DFT results

GeSb2Se2Te2 [R3m], aluminum-on-germanium substitution, 1/4 substitution; rev-vdW-DF2; calculated energy separation between the highest filled and lowest empty states 0.000 eV
ZnCd4S4Te [I-4m2]; PBEsol; m_h* (harmonic average over directions) 0.521 m0; ΔE_mix vs. I-4m2 Zn5S4Te and I-4m2 Cd5S4Te 9.124 meV atom⁻¹
IrSi2, (111)-oriented film, approx. thickness 10 Å, Ge instead of the outermost Si; LDA; calculated band-gap energy 0.00 eV
FeB-type TiSi; PBE (remark: doubtful: it includes the strain energy of another functional's geometry); heat of formation -0.76 eV atom⁻¹ [expt.: formation enthalpy -143 kJ/mol (mass spectrometry)]
cuprite Cu2O, zinc-on-copper substitution, 1/16 substitution; AM05 (remark: doubtful: it includes the strain energy of another functional's geometry); substitutional energy -0.09 eV
In2Ga2AlAs5 [R3m]; PBEsol; length of lattice vector a 4.127 Å; c-axis length 50.70 Å; calculated density 5.133 g/cm3; average nearest-neighbor distance 2.499 Å; smallest interatomic separation 2.444 Å
GeSb2Se4 [R3m], two-dimensional (2D) nanosheet, 1-layer; LDA; cleavage energy 0.45 J m⁻²
TiIrO4, (100)-oriented film, ~10 Å slab cut parallel to {110} of the tetragonal parent structure, with Se occupying the outermost O sites; LDA; electron work function 6.02 eV
CdHgSSe [P3m1]; MACE-MPA-0 (machine-learned potential); softest optical mode frequency at q = 0 (negative if unstable) 30.72 1/cm
BaZnAsF [P4/nmm], oxygen-on-fluorine substitution, 25% O doping; LDA; calculated largest eigenvalue gap in the neighborhood of the Fermi level 0.612 eV; calculated energy separation between the highest filled and lowest empty states 0.000 eV
SnSi5Ge6 [P3m1], carbon-on-germanium substitution (site 5 of 6), 16.7% C doping; PBE; calculated energy separation between the highest filled and lowest empty states 0.000 eV
(001) beta-TaNO surface [P21/c], t_film = 10.3 Å; SCAN; calculated direct band gap 2.119 eV [expt.: bulk TaNO (P21/c): smallest direct gap 2.67 eV (powder, optical)]
(11-20) BaLu2Zr surface [P-6m2], t_film = 5.2 Å; PBEsol; specific surface energy 0.81 J m⁻²
2H-WSSe [P63mc], two-dimensional (2D) nanosheet, 1-layer; PBE+D3(BJ) (remark: doubtful); ionisation energy 5.02 eV
LaCo4Zn [P-6m2]; SCAN; magnetic moment 0.87 μB/atom
W2MoReS8 [Pmm2], niobium-on-tungsten substitution (site 1 of 2), 1/4 substitution; LDA (remark: doubtful: it includes the strain energy of another functional's geometry); substitutional energy -2.26 eV
(11-20) Ga3PAsSb surface [P3m1], t_film = 6.1 Å; PBE+D3(BJ); ionisation energy 4.90 eV
Ta2Se5 [Pmmn]; HSE06@PBE; calculated direct band gap 1.683 eV
Au3CdPb [P3m1]; PBEsol; length of lattice vector a 4.613 Å; c-axis length 5.835 Å; calculated density 14.06 g/cm3; average nearest-neighbor distance 2.820 Å; avg. distance from Pb to its 11 NNs 3.144 Å
Si3H, sheet; HSE06@PBE; ionisation energy 4.94 eV
(001) CuAuSn surface [I4/mmm], t_film = 6.4 Å; r2SCAN (remark: doubtful: it includes the strain energy of another functional's geometry); specific surface energy 0.69 J m⁻²
Ga2AlP3 [Imm2], (010) surface, 11.7 Å film; r2SCAN+D3(BJ); electron affinity χ 4.34 eV
CGeSi6 [P3m1], aluminum-on-germanium substitution, 1/4 substitution; PBE; substitutional energy 0.53 eV
SnGeSi [P-3m1], P substituting for Si, 25% P; PBE (remark: doubtful); N(E) within ~0.4 eV of E_F 0.145 states/eV per atom
SnSi2O6 [C2], neutral silicon-on-tin antisite, vs. pure elements, 36 atoms/cell; PBEsol+D3(BJ) (remark: doubtful: it includes the strain energy of another functional's geometry); defect formation enthalpy ΔH_f -4.10 eV
(0001) β-Ge3N4 surface, t_film = 4.6 Å; WC (remark: doubtful: it includes the strain energy of another functional's geometry); specific surface energy 2.15 J m⁻²
Hf3TiS8 [P2/m], neutral vacancy on the hafnium sublattice (site 3 of 3), 24 atoms per supercell; PBE+D3(BJ) (remark: doubtful: the moment doesn't fit the electron count, so bands are partly filled on this k-mesh); total magnetic moment per cell 1.259 Bohr magnetons; maximum local spin moment 0.140 Bohr magnetons
3R-MoS2, two-dimensional (2D) nanosheet, 1-layer; rev-vdW-DF2; electron affinity χ 4.38 eV [expt.: MoS2 (P63/mmc): electron affinity 4 eV]
MoSSe [P63mc], two-dimensional (2D) nanosheet, 1-layer; PBE+D3(BJ) (remark: doubtful); CBM effective mass 0.55 m0
(110) zinc-blende InBi surface, t_film = 7.1 Å; MACE-MPA-0 (machine-learned potential); specific surface energy 0.26 J m⁻²
Na2SiO3 [Cmc21], phosphorus-on-oxygen substitution (4-fold site), 1/18 substitution; LDA; total magnetic moment per cell 1 Bohr magnetons; maximum local spin moment 0.316 Bohr magnetons
Sc3AlIn2N6 [Cm]; PBEsol; CBM effective mass 0.49 m0